First-principles data

Experiment gives undoped AlP (F-43m) a band gap of 2.45 eV (300 K, indirect absorption edge). Within DFT-PBEsol, Ge on the P site (Ge_P) in 2H-aluminium phosphide (1-in-18 replacement) is found to have a computed widest gap near the Fermi level of 1.519 eV and a computed gap between filled and empty levels of 0.000 eV. ordered SnGe₀.₅Si₁.₅N₄ [Pm, monoclinic] was studied in PET-OMAD-S (machine-learned potential), where its shear modulus (Hill average) equals 65.81 GPa, its Young's modulus (Hill average) equals 169.8 GPa, its highest zone-centre vibration of the computed cell equals 977.3 cm⁻¹, its energy of mixing from Sn3Si3N8 and Ge3Si3N8 in the Pm structure equals 18.91 meV/atom, its Poisson's ratio (Hill average) equals 0.290 and its Vickers hardness (empirical estimate) equals 9.937 GPa. A neutral V interstitial in WVS4 [P-6m2] (24-atom cell, from the pure elements) was studied in r²SCAN+D3(BJ) (remark: doubtful: the cells may differ in a second way, such as a distortion that only some of them made, so their differences needn't come from the stated change), where its formation energy equals -1.21 eV. Bi₃SbTe₆ [Pm, monoclinic] was studied in PET-MAD-S 1.6+D3(BJ) (machine-learned potential), where its formation energy equals -0.26 eV per atom. Within DFT-r2SCAN, ZnSnSb₂ (zinc tin antimonide) [Fdd2, orthorhombic] is found to have a volume of 31.6 Å³ per atom. ScV4N5 [P4/mmm] was studied in DFT-PBE, where its volume equals 15.5 Å³ per atom. Within DFT-PBE, a neutral K monovacancy (V_K) in HgKSb [P6₃/mmc, hexagonal] (24-atom supercell, elemental reference states) (remark: doubtful) is found to have a formation energy of 2.48 eV. alpha′-Ag₃In was studied in DFT (LDA), where its density of states within about 0.2 eV of the Fermi level equals 0.281 states/eV per atom and its mean Fermi velocity equals 12.77 10⁵ m/s. The (010) surface plane of C54 titanium disilicide (t_film = 10.2 Å) was studied in AM05, where its density of states within about 0.2 eV of the Fermi level equals 0.529 states/eV per atom. Within PET-OMat-S (machine-learned potential), the (11-20) surface plane of hexagonal close-packed yttrium (t_film = 3.6 Å) is found to have a surface energy of 1.06 J/m². Within DFT-PBEsol, a neutral W monovacancy (V_W) in C₂SiW [P6₃mc, hexagonal] (32-atom simulation cell) is found to have a density of states within about 0.4 eV of the Fermi level of 0.352 states/eV per atom. Within optB86b-vdW, a neutral Sn antisite on the Ge site (Sn_Ge) (site 2 of 6) in ordered Sn₀.₂₅Ge₀.₇₅ [P3m1, trigonal] (32-atom simulation cell) is found to have a computed gap between filled and empty levels of 0.036 eV. Within DFT (LDA), the (100) surface of In2AlAs3 [Imm2] (8.4 Å film) (remark: doubtful: it includes the strain energy of another functional's geometry) is found to have a surface energy of 0.70 J/m². A neutral O monovacancy (V_O) (site 3 of 3) in IrO₈Ru₃ [C2/m, monoclinic] (24-atom supercell, elemental reference states) was studied in SevenNet-0 (machine-learned potential), where its formation energy equals 3.48 eV. Within DFT-PBE, the (010) surface of TaNbW2Mo2 [Amm2] (4.5 Å film) is found to have a work function of 4.62 eV. Within DFT-r2SCAN, B₄VZr [Immm, orthorhombic] is found to have a computed band gap of 0.00 eV.